MnNbAs2 (manganese niobium arsenide), (10-10) film, about 9 Å thick, with P for the outermost As
functional: GGA-PBE
calculated electronic band gap: 0.00 eV

indium nitride (InN)
functional: PBE0
calculated electronic band gap: 1.25 eV
measured: band gap = 0.7 eV (approximate)

Ga2TeSe (R3m), sheet, 1 layer
functional: PBE+D3(BJ)
calculated electronic band gap: 1.28 eV
measured: GaTe0.5Se0.5 (alloy, monoclinic, C2/m): band gap = 1.8 eV (nanostructure, photoluminescence)

Ge2 O6 Ti1 (C2/c, no. 15)
functional: GGA-PBEsol
calculated electronic band gap: 3.17 eV

ordered Mg0.5Cd0.25Zn0.25O (Pm, no. 6)
functional: r²SCAN
calculated electronic band gap: 1.97 eV

layered hexagonal aluminum nitride (P6_3/mmc, no. 194)
functional: HSE06@PBE
calculated electronic band gap: 4.52 eV
measured: AlN (phase not stated): band gap = 6.2 eV (298 K, second group's measurement, ±0.1 eV, optical absorption)

ordered Sn0.5Si0.5HfO4 (Imm2, no. 44)
functional: HSE06@PBE
calculated electronic band gap: 4.37 eV

intermetallic Li8Na4HgPb3 (Pm-3m, no. 221)
functional: RPBE
calculated electronic band gap: 0.00 eV

Cr3B4 (chromium boride) (Immm, no. 71), (1 0 0)-oriented surface, 7.2 Å film
functional: GGA-PBEsol
remark: doubtful
calculated electronic band gap: 0.00 eV
measured: bulk Cr3B4 (Immm): band gap = 0 eV (metallic, no gap)

CoNiGeSi (Pmc21), (010) surface, 11.6 Å film
functional: GGA-PBE
calculated electronic band gap: 0.00 eV

rhombohedral antimony(11-20), 13.1 Å film
functional: LDA
calculated electronic band gap: 0.00 eV
measured: bulk Sb (amorphous): band gap = 0.1 eV

KY2CuS4 (potassium yttrium copper sulfide) (Cmcm, no. 63)
functional: PBE0+D3(BJ)
calculated electronic band gap: 2.58 eV